Ba₂LuWO₆ (#12) was studied in r2SCAN, where its minimum optical phonon frequency ω_min at the Γ point (imaginary modes negative) equals 102.1 cm-1.

InGa₂AlP₄ (#115) (-0.5% (001) biaxial strain) was studied in revM06, where its calculated band-gap energy equals 3.38 eV.

Ba2CdO3 (P-3m1) was studied in SevenNet-0 (machine-learned potential), where its cell volume per atom equals 18.8 Å3/atom.

Within PBEsol, Nb₂CuCS₂ (#156) (under biaxial strain of -1.5% in the (112̄0) plane, other dimensions fixed) is found to have an average DOS within approximately ±0.2 eV of the Fermi level of 0.270 states/eV per atom, a strain-induced change in total energy of 8.968 meV per atom and a mean in-plane stress σ∥ (positive = tensile) of -6.969 GPa.

Within HSE06, ordered Lu₂Se₂.₅S₀.₅ (#6) (remark: without LO-TO splitting) is found to have a highest Γ-point phonon frequency of 285 cm-1.

InCrO₂ (#166) (+1.5% (112̄0) biaxial strain) was studied in LDA, where its total magnetic moment per atom equals 0.72 μB per atom.

AgNCO (#11) was studied in HSE06+D3, where its cell volume per atom equals 16.0 Å3/atom. As measured, AgNCO (P21/m) has a volume of 14.89 Å³/atom (diffraction).

Within PET-OMAD-S (machine-learned potential), Ca₂BaTe₃ (#164) is found to have a ΔHf of -1.67 eV atom⁻¹.

GaAl₃P₂Bi₂ (#160) was studied in SG4, where its cell volume per atom equals 25.4 Å3/atom.

Ti₆FeRuRh₄ (#139) was studied in HSEsol, where its calculated band-gap energy equals 0.00 eV.

Within MACE-MPA-0 (machine-learned potential), In₄AlGaP₄Sb₂ (#1) is found to have a Debye temperature from elastic constants of 265.2 K.

ZnHfPtPd (#216) was studied in r2SCAN, where its calculated band-gap energy equals 0.00 eV.

KNa₂ZnH₅ (#71) (-0.5% (001) biaxial strain) was studied in HSE06, where its calculated Eg^dir equals 2.947 eV.

Mg₂Hg₄STe₅ (#156) was studied in PBE0, where its calculated band-gap energy equals 0.45 eV.

MgCuP (#129) was studied in RPA@r2SCAN, where its ΔHf equals -0.52 eV atom⁻¹.

Cd3Hg2Se5 (R3m) (-0.5% biaxial strain in the (10-10) plane) was studied in PET-OMat-S (machine-learned potential), where its minimum optical phonon frequency ω_min at the Γ point (imaginary modes negative) equals 17.94 cm-1.